Calculations on Ag2MgI4 (Cmmm) with vdW-DF2 (remark: without LO-TO splitting) yield a highest Γ-point phonon frequency of 221 cm^-1. With r2SCAN meta-GGA, we obtain for CaGa4O7 (C2/c) (+0.8% uniaxial deformation along [100]) an electron effective mass of 0.37 m_0. Calculations on ZnGa2SSe3 (P1) with r2SCAN meta-GGA yield a reciprocal of the direction-averaged inverse hole effective mass of 0.385 m_0. With PET-MAD-S 1.6 (machine-learned potential), we obtain for Li6Pb4TaNbN8 (C2) a bulk modulus of 49 GPa. With HSE06+D3(BJ), we obtain for AgSb2Cl12 (P-1) a DOS within ~0.4 eV of EF of 0.178 states/eV per atom. With r2SCAN meta-GGA, we obtain for ZnCuSn2O6 (R3) a cell volume per atom of 11.2 A^3/atom. With TPSS, we obtain for Nb2RuIrO8 (Imm2) a net magnetization of 0.08 μ_B/atom. Calculations on Hf2Zr2NbS10 (P3m1) (pressurized to 1.5 GPa) with OFR2 yield a DOS within ~0.4 eV of EF of 0.208 states/eV per atom. With r2SCAN meta-GGA, we obtain for CoPt3Fe12 (P4/mmm) a net magnetization of 2.31 μ_B/atom. Calculations on Fe6MnGe (P4/mmm) with DFT (PBEsol) yield a DOS within ~0.2 eV of EF of 1.068 states/eV per atom, a spin polarization ratio near the Fermi energy of 20.50 % and a largest on-site spin moment of 2.453 μB. Calculations on MnNi2 (P2_1/m) (+1.5% uniaxial deformation along [100]) with MEAM (force field) yield a ΔE vs. the undeformed cell of 1.503 meV/atom and a stress along the uniaxial loading direction (positive for tension) of 2.731 GPa. With PET-OMat-S+D3(BJ) (machine-learned potential), we obtain for H5NCl2 (Imm2) a shear modulus (VRH average) of 4.42 GPa, an isotropic Young's modulus in the Voigt–Reuss–Hill (VRH) scheme of 12.09 GPa and a νH of 0.368. Calculations on UAu2Si2 (I4/mmm) with DFT (PBEsol) yield a DOS within ~0.4 eV of EF of 1.432 states/eV per atom and a largest on-site spin moment of 2.315 μB. In experiments on it, the ordered moment is 0.9 μB (for U, give or take 0.1, in an up-up-down pattern of equal moments, at 2 K, by neutron diffraction and magnetisation, on a single crystal). With r2SCAN meta-GGA, we obtain for Pt2Ni2GeSi3 (Pm) a DOS within ~0.2 eV of EF of 0.254 states/eV per atom. Calculations on TaNbWMo (P4_222) with DFT-LDA (remark: doubtful: it includes the strain energy of another functional's geometry) yield a relative energy E_rel (reference: F-43m ordering) of -2.007 meV/atom. Calculations on LiNaBi2S4 (P2/m) with mTASK yield a calculated band gap Eg of 2.74 eV. Calculations on HfTi2Te6 (P-31m) ((0001) in-plane biaxial strain of +2.4%) with DFT-LDA (remark: doubtful: the average over energy may be far from the value at the Fermi level itself, and can even change the other way) yield a DOS within ~0.2 eV of EF of 0.529 states/eV per atom. Calculations on willemite-II Si3N4 with DFT (PBEsol) yield a wavenumber of the lowest-lying optical phonon at the Brillouin zone centre (negative if imaginary) of 273.1 cm^-1, an average high-frequency dielectric constant of 4.732, a n_avg (long-wavelength limit, mean over directions) of 2.175 and a ne − no of 0.000. In the lab, Si3N4 (amorphous) shows an electronic permittivity of 3.8. In the lab, Si3N4 (phase not stated) shows a refractive index of 2.1 (crystalline). With DFT (PBEsol), we obtain for Zr3Pt2NiSi3 (P3m1) a reciprocal of the direction-averaged inverse hole effective mass of 1.248 m_0, a shear modulus (VRH average) of 71.66 GPa, an isotropic Young's modulus in the Voigt–Reuss–Hill (VRH) scheme of 187.7 GPa, an elastic modulus C11 of 260.1 GPa and an elastic modulus C12 of 119.0 GPa. With SCAN, we obtain for SeO2 (P2_12_12_1) a reciprocal of the direction-averaged inverse hole effective mass of 7.307 m_0. Calculations on CsScMnI6 (P312) (-1.5% biaxial strain in the (0001) plane) with DFT (PBEsol) yield a cell volume per atom of 44.4 A^3/atom. With HSE12s, we obtain for LaCdIn2Al4 (P4/mmm) (+3% uniaxial strain along [110]) a calculated band gap Eg of 0.00 eV. Calculations on Ba2LaSbO6 (Fm-3m) with HSE06+BSE (remark: doubtful) yield a binding energy E_bind of the lowest momentum-direct exciton of 0.821 eV and a BSE refractive index at 589 nm of 2.072. With OFR2, we obtain for Zn2SnSe4 (I-4) (remark: doubtful: it includes the strain energy of another functional's geometry) a formation energy per atom of -0.57 eV per atom.